First-principles data

| Crystal | Symmetry | Case | Theory | Result | expt. |
|---|---|---|---|---|---|
| SnIF | P4/nmm, no. 129 | - | r²SCAN | crystal density 5.49 g/cm^3; E_hull (compound itself excluded from the hull) 74 meV/atom; cohesive energy (E_coh) 3.20 eV atom⁻¹ | - |
| ε-tetramanganese nitride | - | - | PBE | mean atomic volume 10.6 Å³ per atom | volume = 11.57 Å³/atom (diffraction) |
| AgBaSeF | P4/nmm, no. 129 | - | HSE06 | calculated bandgap 2.27 eV | - |
| Lu4Bi3 | I-43d | - | r2SCAN+rVV10 | calculated bandgap 0.00 eV | - |
| zirconium titanium arsenide (Zr3TiAs2) | Pmn21, no. 31 | - | r²SCAN | mean atomic volume 18.9 Å³ per atom | - |
| Zr2FeCoSb2 | P-4m2 | - | PBE | net magnetization 0.17 μB per atom | - |
| LaNiO3 | R-3c | - | r²SCAN | largest atomic magnetic moment 0.98 μ_B; saturation magnetization 0.21 T; unsigned degree of spin polarisation at E_F 100 % | - |
| intermetallic Ba3Hg3Bi4 | I-43d, no. 220 | - | PBE | mean atomic volume 35.0 Å³ per atom | - |
| intermetallic Tc2MnSn | Fm-3m, no. 225 | - | r²SCAN | net magnetization 0.32 μB per atom | - |
| MoP2O7 | C2, no. 5 | - | r2SCAN+U | enthalpy of formation -2.33 eV atom⁻¹ | - |
| ReNF | P21/c, no. 14 | - | PBE | net magnetization 0.00 μB per atom | - |
| MoSiN2 | I-42d, no. 122 | - | r2SCANh | enthalpy of formation -0.46 eV atom⁻¹ | - |
| tin(II) chloride fluoride | Pnma, no. 62 | - | HSE06+D3 | calculated lowest direct bandgap 4.23 eV; crystal density 4.36 g/cm^3; E_hull (compound itself excluded from the hull) -4 meV/atom | - |
| tetragonal dimolybdenum boride | I4/mcm, no. 140 | (101) surface plane | r²SCAN | work function φ 4.02 eV | - |
| calcium copper oxide (CaCuO2) | Cmmm, no. 65 | - | r²SCAN | mean atomic volume 11.7 Å³ per atom | - |
| cadmium(II) sulfate | Cmcm, no. 63 | - | r²SCAN | rigidity modulus 29 GPa; Young modulus 76 GPa | - |
| RbIn2SbO6 | C2/m, no. 12 | - | r²SCAN | crystal density 4.85 g/cm^3; E_hull (compound itself excluded from the hull) 30 meV/atom; cohesive energy (E_coh) 4.28 eV atom⁻¹ | - |
| MnInAlSe4 | I-4 | - | r2SCAN+rVV10 | mean atomic volume 26.4 Å³ per atom | - |
| barium molybdenum fluoride (Ba2MoF6) | Cmce, no. 64 | - | r2SCAN+U | calculated bandgap 3.32 eV | - |
| silver manganese titanium iodide (AgMnTiI6) | P312, no. 149 | - | r2SCAN+U+rVV10 | calculated bandgap 0.96 eV | - |
| NiAs-type nickel antimonide | - | - | PBE | mean atomic volume 17.6 Å³ per atom | volume = 17.28 Å³/atom (diffraction) |
| gadolinium yttrium phosphide (Gd2Y3P4) | R-3m, no. 166 | - | r2SCAN+rVV10 | largest atomic magnetic moment 7.13 μ_B; saturation magnetization 0.00 T; unsigned degree of spin polarisation at E_F 0.0 %; energy of the lowest non-ferromagnetic order relative to the ferromagnetic state -17 meV per magnetic atom | - |
| Li4CuNCl2 | Immm, no. 71 | - | HSE06 | calculated bandgap 2.53 eV | - |
| Rb2Ti5O8N2 | Cm, no. 8 | - | r2SCAN+rVV10 | rigidity modulus 54 GPa; Young modulus 135 GPa | - |
| sodium barium rhenium oxide (NaBa2ReO6) | Fm-3m, no. 225 | - | r²SCAN | crystal density 6.75 g/cm^3; E_hull (compound itself excluded from the hull) -100 meV/atom; cohesive energy (E_coh) 5.50 eV atom⁻¹ | - |
| TaXeF7 | P1, no. 1 | - | r2SCAN+D4 | lattice energy U_L 74.9 kJ/mol | - |
| europium orthoniobate | R-3m, no. 166 | - | r²SCAN | mean atomic volume 11.6 Å³ per atom | - |
| rhombohedral caesium germanium chloride | R3m, no. 160 | - | evGW0 from r2SCAN | E_g^dir (evGW₀) 3.55 eV | - |
| copper iron oxide (CuFeO3) | Imm2, no. 44 | - | r²SCAN | largest atomic magnetic moment 3.43 μ_B; saturation magnetization 0.00 T; unsigned degree of spin polarisation at E_F 0.0 % | - |
| silver gallium chloride (Ag2Ga3Cl13) | Cm, no. 8 | - | r2SCAN+rVV10 | crystal density 2.98 g/cm^3; cohesive energy (E_coh) 2.90 eV atom⁻¹ | - |
| Te3O8 | C2, no. 5 | - | r²SCAN | enthalpy of formation -0.95 eV atom⁻¹ | - |
| CuPt-ordered InGaP2 | - | - | r2SCAN+rVV10 | net magnetization 0.00 μB per atom | - |